PBEsol gives the (010) surface of SnSi2Ge3 (space group Imm2) (18.0 Å film, hydrogen-capped) an electron affinity χ of 3.69 eV.
rSCAN gives a CuPt-ordered In<sub>2</sub>PAs(11-20) slab (space group R3m, no. 160) (8.4 Å film) (remark: doubtful: it includes the strain energy of another functional's geometry) a surface formation energy of 0.61 J/m2.
revPBE+D3(BJ) gives a 2D sheet of alpha-argentic fluoride (1 layer) a calculated E<sub>g</sub> of 0.00 eV. As measured, bulk AgF2 (alpha-AgF2, Pbca) has a band gap of 2.2 eV (ceramic, spectroscopic ellipsometry).
PBE gives a neutral N vacancy in ScAlN2 (space group C2/m) (under +1% of biaxial strain in the (11-20) plane ({110} on the underlying cubic axes), 36-atom cell) an average displacement of first-nearest-neighbor atoms away from the defect site of 0.070 Å and a max. displacement of host atoms of 0.100 Å.
LDA predicts that a (100)-oriented surface of Cd<sub>2</sub>HgTe<sub>3</sub> (cadmium mercury telluride) (space group I-4m2, no. 119) (9.4 Å film) has an electron affinity χ of 4.40 eV.
r2SCAN+SOC predicts that a face-centered cubic metallic silver(111) slab (7.0 Å film) has a surface formation energy of 0.91 J/m2. When Ag (Fm-3m) is measured, the mean surface energy is 1.14 J/m² (crystal-vapour).
GFN1-xTB (tight binding) predicts that Ga<sub>3</sub>Al<sub>2</sub>As<sub>3</sub>P<sub>2</sub> (space group Cm, no. 8) has an arithmetic mean of the Voigt and Reuss shear moduli of 33.00 GPa, a VRH Young's modulus of 84.49 GPa, a highest Γ-point phonon frequency of the simulation cell of 394.4 1/cm and a ΔH<sub>mix</sub> relative to Ga<sub>3</sub>Al<sub>2</sub>P<sub>5</sub> (Cm) and Ga<sub>3</sub>Al<sub>2</sub>As<sub>5</sub> (Cm) of -21.14 meV/atom.
PBE predicts that a (10-11)-oriented surface of Ta<sub>2</sub>VN<sub>3</sub> (tantalum vanadium nitride) (space group P-62m, no. 189) (7.2 Å film) has a work function φ of 3.88 eV.
PET-MAD-S 1.6+D3(BJ) (machine-learned potential) predicts that a 2D sheet of 3R-MoSSe (space group R3m, no. 160) (1 layer) has a ΔE<sub>f</sub> of -0.82 eV/atom.
PBEsol predicts that a neutral Co vacancy in SrCo<sub>2</sub>As<sub>2</sub> (strontium cobalt arsenide) (space group I4/mmm, no. 139) (25-atom cell, from the pure elements) has a formation enthalpy of 0.49 eV.
PBE predicts that a neutral P vacancy (site 2 of 5) in Ga<sub>6</sub>P<sub>5</sub>As (space group P3m1, no. 156) (36-atom cell) has a calculated HOMO-LUMO gap of 0.000 eV.
PBE predicts that a lanthanum copper oxysulfide(11-20) slab (space group P-6m2, no. 187) (8.0 Å film) has a mean distance to the closest neighbouring atom of 2.196 Å, a geometric slab thickness excluding atomic radii of 6.814 Å and a minimum interatomic distance of 2.128 Å.
SevenNet-0 (machine-learned potential) gives Cu<sub>2</sub>GaAlO<sub>4</sub> (copper gallium aluminum oxide) (space group Pnnm, no. 58) an arithmetic mean of the Voigt and Reuss shear moduli of 57.50 GPa, a VRH Young's modulus of 154.4 GPa, a Poisson's ratio (Voigt–Reuss–Hill average) of 0.342, a polycrystalline longitudinal elastic wave velocity v<sub>l</sub> of 6.580 km/s, a transverse wave speed c<sub>T</sub> in a polycrystalline solid of 3.222 km/s and a Θ<sub>D</sub> (elastic) of 487.7 K.
PBE0@PBE gives a cesium calcium tribromide(10-10) slab (space group P6<sub>3</sub>/mmc, no. 194) (6.7 Å film) an electron affinity χ of 0.73 eV.
r2SCAN predicts that a Mn dopant on an Ag site in NaCl-type silver monochloride (1 in 16) (remark: doubtful: the moment doesn't fit the electron count, so bands are partly filled on this k-mesh) has a total magnetization of the cell of 4.963 Bohr magnetons and a largest atomic spin magnetic moment of 4.425 Bohr magnetons.
RPBE gives Ta<sub>2</sub>AsP (space group Imm2, no. 44) a mean density of states in a window of roughly ±0.2 eV centred on E<sub>F</sub> of 0.137 states/eV per atom.
PBEsol predicts that P substituting for Te (site 2 of 2) in CsRbIn2Te4 (space group C2) (1 in 16) has an a-axis lattice constant of 8.688 Å, a lattice constant b of 12.18 Å, a lattice parameter c of 7.042 Å, an average nearest-neighbor distance at the 2-coordinate dopant site of 2.538 Å and a ΔV/V (per-atom volumes) of -1.802 %.
r2SCAN predicts that Hf2Ti3C5 (space group R-3m) has a mean density of states in a window of roughly ±0.4 eV centred on E<sub>F</sub> of 0.141 states/eV per atom.
PBEsol predicts that rhombohedral elemental bismuth has an a-axis lattice constant of 4.519 Å, a lattice parameter c of 11.74 Å, a density ρ of 10.03 g/cm^3, a mean distance to the closest neighbouring atom of 3.074 Å and an average nearest-neighbor distance around Bi (CN = 6) of 3.272 Å. When Bi (R-3m) is measured, a = 4.546, c = 11.853 Å (powder XRD) and the density is 9.8 g/cm³ (native bismuth).
PBEsol predicts that Nb substituting for Hf (next to 2 N and 4 O) in Hf3N2O3 (space group Cmcm) (1 in 12) has an a-axis lattice constant of 4.046 Å, a lattice constant b of 10.44 Å, a lattice parameter c of 10.44 Å, an average nearest-neighbor distance at the 6-coordinate dopant site of 2.094 Å and a ΔV/V (per-atom volumes) of -0.353 %.
rSCAN gives a neutral Ti-on-W antisite defect (site 1 of 2) in TiW<sub>2</sub>HfSi<sub>4</sub> (titanium tungsten hafnium silicide) (space group Pmm2, no. 25) (32-atom cell, from the pure elements) (remark: doubtful: it includes the strain energy of another functional's geometry) a formation enthalpy of -0.91 eV.
PBEsol gives a L12 Fe<sub>3</sub>Pt(111) slab (space group Pm-3m, no. 221) (8.5 Å film) a surface formation energy of 2.27 J/m2.
PBEsol gives a (110)-oriented surface of Li<sub>2</sub>MgTl intermetallic (space group Fm-3m, no. 225) (9.4 Å film) a work function φ of 3.55 eV.
PBEsol predicts that RuNiGeSi (space group P2<sub>1</sub>, no. 4) has a V/N of 12.7 Å^3/atom.
vdW-DF-C09 predicts that a neutral O vacancy in copper monoxide (space group P4<sub>2</sub>/mmc, no. 131) (32-atom cell, Cu-rich) (remark: doubtful: it includes the strain energy of another functional's geometry) has a formation enthalpy of 0.92 eV.
PBEsol gives tetragonal strontium tin oxide (space group I4/mcm, no. 140) a ΔE<sub>f</sub> of -2.34 eV/atom.
PW91 gives a sheet of graphite (C) (space group P63/mmc) (3 layers) (remark: doubtful) a work function φ of 4.33 eV. When C (P63/mmc) is measured, the work function is 4.8 eV (film, 7 layers, Kelvin probe force microscopy in ultra-high vacuum).
r2SCAN predicts that a (100)-oriented surface of Sc<sub>3</sub>RuC<sub>4</sub> (scandium ruthenium carbide) (space group Immm, no. 71) (8.2 Å film) has a mean density of states in a window of roughly ±0.2 eV centred on E<sub>F</sub> of 0.531 states/eV per atom.
r2SCAN gives a (110)-oriented surface of Ta<sub>3</sub>MoCo<sub>2</sub> intermetallic (space group Fmm2, no. 42) (6.4 Å film) a calculated E<sub>g</sub> of 0.00 eV.
PBEsol gives a neutral Te vacancy (next to 2 Bi and 1 Sb) in a sheet of BiSbSeTe2 (20-atom cell) a calculated largest eigenvalue gap in the neighborhood of the Fermi level of 0.448 eV and a calculated HOMO-LUMO gap of 0.448 eV.
PBE predicts that orthorhombic cobalt ditelluride (space group Pnnm, no. 58) has an a-axis lattice constant of 5.358 Å, a lattice constant b of 6.335 Å, a lattice parameter c of 3.939 Å, a density ρ of 7.804 g/cm^3, a mean distance to the closest neighbouring atom of 2.595 Å and a minimum interatomic distance of 2.595 Å. When CoTe2 (Pnnm) is measured, a = 5.318, b = 6.319, c = 3.886 Å (single crystal, 293 K, single-crystal X-ray diffraction, on the paper's own axes) and the density is 8 g/cm³ (marcasite, from X-ray cell).
revPBE+D3(BJ) predicts that a Bi dopant on a Si site in EuGe2-type calcium disilicide (1 in 18) has a mean density of states in a window of roughly ±0.4 eV centred on E<sub>F</sub> of 0.217 states/eV per atom.